DFT results

With HSE06, we obtain for titanium at the molybdenum position in TaMoAs<sub>2</sub> [#164] (site fraction 1/9) a substitutional energy of -1.85 eV. Calculations on MgCd2HgTe4 [R3m] with GGA-PBEsol yield a Debye temperature from elastic constants of 156.4 K. With GGA-PBEsol, we obtain for LiMnPO<sub>5</sub> [#2] a maximum local spin moment of 2.230 μB. Calculations on Na substituting for Fe in FeCo2Ga [Fm-3m] (1 in 8) with SevenNet-0 (machine-learned potential) yield a substitutional energy of 2.06 eV. Calculations on HfNiSi<sub>3</sub>(100) surface [#65] (slab thickness = 7.7 Å) with r²SCAN yield a work function Φ of 4.57 eV. Calculations on a neutral interstitial oxygen atom in CrNbCN [#123] (32-atom host supercell) with HSEsol yield a total magnetic moment per cell of 0.005 μB and a maximum local spin moment of 2.600 μB. With HSE06, we obtain for a neutral missing phosphorus atom in In<sub>4</sub>PAs<sub>2</sub>Sb [#115] (32-atom simulation cell, with respect to the elemental phases) (remark: doubtful: it includes the strain energy of another functional's geometry) a formation enthalpy of 2.89 eV. With GGA-PBEsol, we obtain for the (11-20) surface of YGaGe [P3m1] (6.2 Å film) (remark: doubtful: the cells may differ in a second way, such as a distortion that only some of them made, so their differences needn't come from the stated change) a surface formation energy of 1.05 J/m². With r²SCAN+SOC, we obtain for a neutral missing hafnium atom (3-fold site) in Hf<sub>2</sub>Ti<sub>6</sub>C<sub>5</sub> [#8] (26-atom host supercell) a density of states within about 0.4 eV of the Fermi energy of 0.545 states/eV per atom. With HSE06, we obtain for a neutral missing yttrium atom (14-fold site) in Y<sub>4</sub>Co<sub>4</sub>Ga [#12] (27-atom simulation cell, with respect to the elemental phases) (remark: doubtful: it includes the strain energy of another functional's geometry) a formation enthalpy of -3.48 eV. With HSE06, we obtain for neutral silicon on the molybdenum site in Mo<sub>2</sub>Si<sub>3</sub>C<sub>5</sub> [#8] (30-atom host supercell) a density of states within about 0.4 eV of the Fermi energy of 0.121 states/eV per atom. Calculations on mercury at the thallium position (3-fold site) in Tl<sub>3</sub>NbO<sub>4</sub> [#44] (site fraction 1/12) with GGA-PBEsol yield a total magnetic moment per cell of 1 μB and a maximum local spin moment of 0.182 μB. Calculations on ruthenium at the aluminum position (next to 8 Al and 3 Mn) in rhombohedral Mn<sub>5</sub>Al<sub>8</sub> (site fraction 1/16) with LDA (remark: doubtful: it includes the strain energy of another functional's geometry) yield a substitutional energy of 0.82 eV. Calculations on NiGeO3 [R-3] with PET-OMat-S (machine-learned potential) yield a cell volume per atom of 10.0 Å^3/atom. Calculations on copper at the platinum position (site 2 of 3) in tetragonal Pt<sub>3</sub>Al [#127] (site fraction 1/24) with HSE06 yield a density of states within about 0.4 eV of the Fermi energy of 0.371 states/eV per atom. Calculations on NaIrS<sub>2</sub>(10-10) surface [#164] (slab thickness = 15.7 Å) with HSE06 yield a surface formation energy of 0.92 J/m². With r²SCAN, we obtain for cobalt at the silver position in silver indium telluride (AgInTe<sub>2</sub>) [#122] (site fraction 1/8) (remark: doubtful: the run may have ended in a false, metastable or unconverged electronic or spin state) a total magnetic moment per cell of 2.074 μB. With LDA, we obtain for a sheet of WSSe [Pnma] (2 layers) a theoretical min. direct gap of 1.601 eV. Experiment gives WSSe (alloy, P63/mmc) an optical gap of 1.77 eV (1 layer, micro-photoluminescence peak). Calculations on Sc<sub>5</sub>AsTe<sub>5</sub>(100) surface [#12] (slab thickness = 12.0 Å) with LDA yield a work function Φ of 4.21 eV. Calculations on a thin (100)-oriented layer of RhPdAs (roughly 8 angstroms thick, using the ordered phase's crystallographic axes, outermost rhodium atoms replaced by copper) with r²SCAN yield a work function Φ of 4.93 eV. With CHGNet 0.3.0 (machine-learned potential), we obtain for In<sub>3</sub>AlN<sub>3</sub>P(11-20) surface [#156] (slab thickness = 7.1 Å) a surface formation energy of 0.37 J/m². Calculations on a nanosheet of TlNbOBr<sub>4</sub> [#5] (layer count 1) with r²SCAN yield an electron effective mass of 0.65 m_0. Calculations on magnesium at the silver position (site 4 of 5) in Ag<sub>5</sub>CuAl<sub>4</sub> [#6] (site fraction 1/20) with r²SCAN yield a density of states within about 0.4 eV of the Fermi energy of 0.246 states/eV per atom. Calculations on a neutral La interstitial in La6GeBi2Te3 [C2/m] (36-atom cell) with vdW-DF2 yield a density of states within about 0.4 eV of the Fermi energy of 0.572 states/eV per atom. Calculations on B<sub>4</sub>PAsSb<sub>2</sub>(11-20) surface [#160] (slab thickness = 7.0 Å) with HSE06 yield a theoretical E<sub>g</sub> of 1.08 eV. Calculations on neutral zinc on the magnesium site in MgLa<sub>2</sub>Zn [#225] (32-atom host supercell) with r²SCAN yield an average nearest-neighbor outward relaxation at the defect site of -0.131 Å and a maximum host-atom displacement of 0.131 Å. With HISS, we obtain for aluminum at the silicon position in CdSnSiO<sub>5</sub> [#15] (site fraction 1/4) a theoretical largest E<sub>g</sub> near the Fermi energy of 3.019 eV, a theoretical energy gap between occupied and unoccupied states of 2.071 eV, a total magnetic moment per cell of 1 μB and a maximum local spin moment of 0.432 μB. With LAK, we obtain for germanium at the silicon position (6-fold site) in benitoite-type BaSi<sub>4</sub>O<sub>9</sub> (site fraction 1/8) (remark: doubtful: it includes the strain energy of another functional's geometry) a substitutional energy of 2.96 eV. With GGA-PBEsol, we obtain for the (10-10) surface of MnCo [P-3m1] (10.6 Å film) (remark: doubtful) an average nearest-neighbor distance ⟨d<sub>NN</sub>⟩ of 2.382 Å, a distance between the top and bottom atomic planes of the slab of 9.144 Å and a closest atom–atom distance of 2.357 Å. With LDA, we obtain for neutral interstitial cadmium in CdAt<sub>2</sub> [#166] (24-atom host supercell) a theoretical largest E<sub>g</sub> near the Fermi energy of 0.447 eV and a theoretical energy gap between occupied and unoccupied states of 0.000 eV. Calculations on antimony at the sulfur position (site 2 of 3) in wurtzite-stannite MgCu<sub>2</sub>SiS<sub>4</sub> (site fraction 1/16) with HSE06 yield an a of 7.584 Å, a lattice parameter b of 6.519 Å, a lattice parameter c of 6.298 Å, an average distance from the dopant site to its 4 nearest neighbors of 2.578 Å and a ΔV/V (per-atom volumes) of 2.567 %. Calculations on La<sub>2</sub>FeAlO<sub>6</sub> [#87] with SCAN0 (remark: not the ground state) yield a theoretical largest E<sub>g</sub> near the Fermi energy of 4.975 eV, a theoretical energy gap between occupied and unoccupied states of 4.975 eV and a maximum local spin moment of 4.277 μB.